* Li1 Rh1 Se2 [P-3m1]: PET-OMAD-S (machine-learned potential) G<sub>VRH</sub> 30.39 GPa, VRH-averaged elastic modulus E 77.95 GPa, elastic stiffness coefficient c<sub>11</sub> 133.5 GPa, elastic stiffness coefficient c<sub>12</sub> 51.53 GPa, elastic stiffness coefficient c<sub>13</sub> 37.54 GPa, elastic stiffness coefficient c<sub>33</sub> 62.39 GPa
* MgCs2SiTeSe3 [Cm]: r²SCANh calculated bandgap 3.21 eV
* Al5 As7 Ga3 P1 [R3m], at 3 GPa: PBEsol average electron effective mass 0.33 mₑ
* Al1 In5 N4 Sb2 [P3m1]: PBEsol cell volume per atom 18.8 Å³ per atom
* Co1 Ni3 Pt4 [I4/mmm], at 1.5 GPa: PBEsol cell volume per atom 12.8 Å³ per atom
* Cl4 Fe1 Pd1 [I-4], spins up-up-down-down: sX-LDA net spin moment 0.00 Bohr magnetons per atom
* Co4 Ge1 Mn2 Sb1 [P4/mmm]: r²SCAN cell volume per atom 12.4 Å³ per atom
* Ba1 Cu1 O6 Te1 [P312]: MACE-MPA-0 (machine-learned potential) cell volume per atom 15.3 Å³ per atom
* Ag [Fm-3m], +1.5% biaxial strain in the (111) plane: EAM (force field) cell volume per atom 17.4 Å³ per atom [expt.: unstrained Ag (Fm-3m): volume = 16.87 Å³/atom (diffraction)]
* Cd2FeHgTe4 [Pmm2], +2.25% uniaxial strain along [010], other dimensions held: PBEsol+DMFT calculated bandgap 0.00 eV
* C<sub>3</sub>H<sub>5</sub>NTe<sub>2</sub> [P-1]: HSE06+D3(BJ) (remark: doubtful) harmonic mean of the directional hole effective masses 1.425 mₑ
* Cs6OS2 [P-3m1], at 0.5 GPa: DD-r²SCANH calculated bandgap 3.94 eV
* Ca2 Cu1 Ge2 [C2/m]: r²SCAN cell volume per atom 21.3 Å³ per atom
* Mo1 O4 Pd1 [P2/c]: LDA electronic DOS in a window of about ±0.4 eV centered on the Fermi energy 0.460 states/eV per atom
* Ir6 Mn1 Mo1 [P-6m2], spins 120° spiral: LDA (remark: doubtful) relative total energy (ferromagnetic start = 0) 57.91 meV per Mn atom
* Ge1 O8 Si1 Ti2 [I-4]: PBEsol cell volume per atom 9.1 Å³ per atom
* Cs1 K1 O2 [C2/c]: HSE06 calculated lowest direct bandgap 3.431 eV, harmonic mean of the directional hole effective masses 3.461 mₑ
* Pt3AgGa2 [P4/mmm]: PET-OMAD-S (machine-learned potential) lowest optical phonon frequency at Γ (imaginary shown as negative) 41.20 cm⁻¹
* tetragonal SrSnO<sub>3</sub> [I4/mcm], -2.4% uniaxial strain along [110]: PBEsol calculated bandgap 1.97 eV [expt.: SrSnO3 (Pnma): optical gap = 3.88 eV (298 K, direct allowed, undoped sample, UV-visible absorption)]
* Hf1 O8 Ti1 Zr2 [I4/mmm]: HSE06 calculated lowest direct bandgap 3.253 eV, median photon energy of the optical transitions 9.187 eV
* O5 Ta2 [C2/m], +2.4% uniaxial strain along [001]: HSE06 cell volume per atom 18.3 Å³ per atom [expt.: unstrained O5 Ta2 (Pmmm): volume = 12.73 Å³/atom (diffraction)]
* Hf2 N7 Ti3 W2 [R3m]: PET-OMat-S (machine-learned potential) elastic stiffness coefficient c<sub>44</sub> 166.0 GPa, polycrystalline Poisson's ratio ν (Hill average) 0.321, longitudinal sound speed in the polycrystalline material 6.325 km s⁻¹, transverse wave speed c<sub>T</sub> in a polycrystalline solid 3.250 km s⁻¹, elastic Debye temperature θ<sub>D</sub> 496.4 K
* Te2 Zr1 [R-3m]: PBEsol electronic DOS in a window of about ±0.2 eV centered on the Fermi energy 0.316 states/eV per atom
* Co3 Ni1 Pd4 [Pmm2]: PBEsol lowest optical phonon frequency at Γ (imaginary shown as negative) 53.75 cm⁻¹
* Cr2Se3 [P-31c], +3% biaxial strain in the (0001) plane: r²SCAN strain perpendicular to the (0001) plane -2.255 %
* S [P2<sub>1</sub>/c], -3.6% uniaxial strain along [001], other dimensions held: r²SCAN+D3(BJ) average electron effective mass 0.76 mₑ
* Mg3 Nb2 O8 [C2/m]: HSE06 calculated bandgap 5.92 eV
* Al2 Ga3 In2 P7 [R3m], -0.75% uniaxial strain along [1-100]: HSE06 calculated bandgap 1.77 eV
* Au1 F6 Rb1 [R-3]: PBEsol (remark: doubtful) average electron effective mass 4.60 mₑ
* Ag2 Co1 [I4/mmm]: MACE-MPA-0 (machine-learned potential) cell volume per atom 15.8 Å³ per atom
* F1 Ge1 Sr1 [R-3m]: PBEsol+D3 lowest optical phonon frequency at Γ (imaginary shown as negative) 91.30 cm⁻¹
* As1 S1 Sc3 Se1 [Imm2]: SevenNet-0 (machine-learned potential) cell volume per atom 19.8 Å³ per atom